First-principles data

With rev-vdW-DF2, we obtain for BN (P63/mmc) (relaxed from the NiAs structure type) an average volume per atom of 5.4 A^3/atom. In the lab, BN (F-43m) shows a volume of 5.91 Å³/atom (diffraction).
Calculations on W2IrPt (Pmm2) (ε_biax = -2.25% in the (100) plane) with optB88-vdW yield an average volume per atom of 15.0 A^3/atom.
Calculations on PbTi2ZrS6 (P4/mmm) with PBEsol yield an average volume per atom of 19.4 A^3/atom.
With PET-OMAD-S (machine-learned potential), we obtain for InGa2N3 (Imm2) an average volume per atom of 12.6 A^3/atom.
With PBEsol, we obtain for cubic perovskite KNiF3 (remark: doubtful) an average volume per atom of 12.3 A^3/atom.
Calculations on CaF2-type CoSi2 (ε_biax = +0.8% in the (110) plane) with LDA yield an average volume per atom of 12.4 A^3/atom. As measured, unstrained CoSi2 (Fm-3m) has a volume of 12.87 Å³/atom (diffraction).
Calculations on Ni3Al5 (P4/mmm) (-2% biaxial strain in the (001) plane) with PET-MAD-S 1.6 (machine-learned potential) yield an average volume per atom of 12.7 A^3/atom.
Calculations on Ga3Al3N4Sb2 (P3m1) (at 2 gigapascals) with LDA yield an average volume per atom of 14.6 A^3/atom.
With r2SCAN, we obtain for GeSiO4 (P321) an average volume per atom of 16.7 A^3/atom.
With PET-OMAD-S (machine-learned potential), we obtain for LiInB2Si2 (P-3m1) (at 3 gigapascals) an average volume per atom of 14.2 A^3/atom.
With r2SCAN, we obtain for ZrTiN2 (P4/mmm) (ε_[001] = +3%, uniaxial) an average volume per atom of 11.2 A^3/atom.
With PBE, we obtain for Ti4Al2CN (P-3m1) an average volume per atom of 13.6 A^3/atom.
Calculations on AlTaO4 (P-4m2) with PBEsol yield an average volume per atom of 9.8 A^3/atom. In the lab, AlTaO4 (C2/m) shows a volume of 11.73 Å³/atom (diffraction).
With PBEsol, we obtain for GeSi2 (Cm) (ε_[100] = +1%, uniaxial) an average volume per atom of 21.1 A^3/atom.
Calculations on Fe2Co3Ag3 (P4mm) (ε_[100] = +1.2%, uniaxial) with PBE yield an average volume per atom of 13.9 A^3/atom.
With MACE-MPA-0 (machine-learned potential), we obtain for wurtzite MgO (ε_[11-20] = +1.6%, uniaxial) an average volume per atom of 12.2 A^3/atom. Experimentally, unstrained MgO (Fm-3m) has a volume of 9.34 Å³/atom (296 K, diffraction).